| Formula | Space group | System | Theory | Remark | V/N [Å³/atom] | expt. |
|---|---|---|---|---|---|---|
| rubidium iridium sulfide RbIrS₂ | P3̄m1, trigonal | - | MACE-MPA-0+D3(BJ) (machine-learned potential) | - | 21.2 | - |
| Cr₂ZnGa intermetallic | I4/mmm, tetragonal | - | DFT-PBEsol | doubtful | 13.0 | - |
| C7H8N2O2 | P-1 | - | vdW-DF2 | - | 9.7 | volume = 10.10 Å³/atom (223 K, diffraction) |
| Sc2SbSe | R-3m | - | DFT (r2SCAN) | - | 22.9 | - |
| CaSc2O4 | Pnma | at 5 GPa | DFT (r2SCAN) | - | 11.5 | CaSc2O4 (Pnma) at ambient pressure: volume = 12.20 Å³/atom (diffraction) |
| 36H-carborundum | - | under biaxial strain of -1.5% in the (0001) plane | hybrid DFT (HSE06) | - | 10.0 | unstrained SiC (P3m1): volume = 10.33 Å³/atom (diffraction) |
| D022 NbPd₃ | - | P = 2 GPa | AM05 | - | 14.8 | NbPd3 (I4/mmm) at ambient pressure: volume = 15.01 Å³/atom (diffraction) |
| V12Cr2SiGe | Fm-3 | - | PET-OMat-S (machine-learned potential) | - | 13.1 | - |
| VNbFe₄ intermetallic | F4̄3m, cubic | - | rMS-RPBEl | doubtful | 12.6 | - |
| copper zirconium sulfide Cu₄ZrS₄ | I4̄2m, tetragonal | - | OFR2 | - | 18.0 | - |
| Cr₂Al intermetallic | P3̄m1, trigonal | parallel spin alignment | DFT-PBEsol | - | 12.0 | - |
| ZnIn₂Se₄ (zinc indium selenide) | R3m, rhombohedral | under biaxial strain of +1% in the (0001) plane | SevenNet-0+D3(BJ) (machine-learned potential) | - | 26.7 | unstrained ZnIn2Se4 (I-4): volume = 26.60 Å³/atom (diffraction) |